Hg7InS6Cl5 (P-1): theory against experiment

Volume
- calculated, DFT-LDA: 23.68 Å³/atom
- calculated, DFT (PBE): 28.23 Å³/atom
- calculated, revTPSS: 26.55 Å³/atom
- calculated, r2SCANh: 26.13 Å³/atom
- calculated, HSE06+D3: 24.65 Å³/atom
- calculated, DFT (PBEsol): 25.24 Å³/atom
- calculated, r2SCAN meta-GGA: 26.19 Å³/atom
- calculated, HSE06 hybrid DFT: 27.35 Å³/atom
- calculated, HSEsol: 25.31 Å³/atom
- calculated, PBE0: 27.21 Å³/atom
- calculated, r2SCAN0: 26.04 Å³/atom
- calculated, vdW-DF2: 29 Å³/atom
- calculated, r2SCAN+rVV10: 25.11 Å³/atom
- calculated, optB88-vdW: 26.1 Å³/atom
- expt.: 25.02 Å³/atom (293 K, diffraction)